First-principles data

Crystal; Space group; Case; expt.; Method; Result
GeSi3; R-3; -0.5% biaxial strain in the (0001) plane; -; PET-OMAD-S (machine-learned potential); "energy difference ΔE with respect to the unstrained lattice 0.346 meV per atom; mean in-plane stress σ∥ (positive = tensile) -0.611 GPa"
ordered Hf0.25Zr0.75Cl2; R3m; -; -; rVV10; "elastic stiffness constant C33 43.90 GPa; elastic stiffness constant C44 8.63 GPa; max. Γ phonon freq. (computed cell) 323.5 cm⁻¹; alloy formation enthalpy from the R3m parent compounds ZrCl2 and HfCl2 -0.089 meV per atom; Voigt-Reuss-Hill Poisson ratio ν_VRH 0.256"
ScNi4Ga; F-43m; -; -; r2SCAN; electrical resistivity at 300 K 41.7 μΩ-cm
InSb; P4/nmm; -; -; LDA; density of states within about 0.2 eV of the Fermi energy 0.277 states/eV per atom
BaPt3Si2; P6/mmm; -; -; OFR2; average volume per atom 18.3 Å3/atom
Ti3CuAl2; P4/mmm; -; -; EAM (force field); average volume per atom 16.5 Å3/atom
Hf2ZrAl; P4/mmm; -; -; rev-vdW-DF2; average volume per atom 20.2 Å3/atom
Sc2AsSe; P63/mmc; on the lattice of Sc2AsTe; -; r2SCAN; "phonon-limited in-plane resistivity ρab at 300 K 28.06 μΩ-cm; e-ph resistivity at 300 K (I ∥ c) 138.9 μΩ-cm; e-ph coupling constant 0.340; electron MFP at 300 K 5.116 nm"
In2Ga2N3Sb; Amm2; -; -; PBEsol+D3(BJ); ΔEf 0.06 eV atom⁻¹
ordered In0.2Ga0.8P0.2As0.8; R3m; under an applied pressure of 2 GPa; -; GW (G₀W₀@HSE06); theoretical Eg 1.42 eV
BeCu2GeTe4; I-42m; -; -; r2SCAN; "a 5.869 Å; c 11.93 Å; calculated density 5.810 g/cm3; average nearest-neighbor distance ⟨dNN⟩ 2.521 Å; average distance between Cu and its 4 nearest neighbours 2.543 Å"
rutile GeO2; P42/mnm; strained +4.5% in shear between [001] and [110]; unstrained GeO2 (rutile, P42/mnm): band gap = 4.68 eV (10 K, optical absorption); HSE06; "theoretical min. direct gap 3.803 eV; energy difference ΔE with respect to the unstrained lattice 9.282 meV per atom; shear stress 7.130 GPa"
β-NaS; P63/mmc; +1% biaxial strain in the (0001) plane; -; LDA; "energy difference ΔE with respect to the unstrained lattice 0.756 meV per atom; mean in-plane stress σ∥ (positive = tensile) 0.831 GPa"
NiCuP2; P-3m1; -; -; PET-OMat-S (machine-learned potential); "elastic stiffness constant C44 21.76 GPa; Voigt-Reuss-Hill Poisson ratio ν_VRH 0.375; polycrystalline longitudinal sound velocity 5.493 km/s; S-wave velocity of the polycrystalline material 2.454 km/s; elastic-constant Debye temperature TD 346.0 K"
InGa5Se5S; Cm; under an applied pressure of 4 GPa; -; HSE06+D3(BJ); average volume per atom 21.9 Å3/atom
B19 TiPd; Pmma; -; a = 4.56 Å (powder, X-ray diffraction, on the paper's own axes); r2SCAN; "calculated density 8.297 g/cm3; average nearest-neighbor distance ⟨dNN⟩ 2.722 Å; a 4.560 Å; lattice parameter b 2.780 Å; c 4.873 Å; average nearest-neighbor distance at the 12-coordinate Pd site 2.792 Å"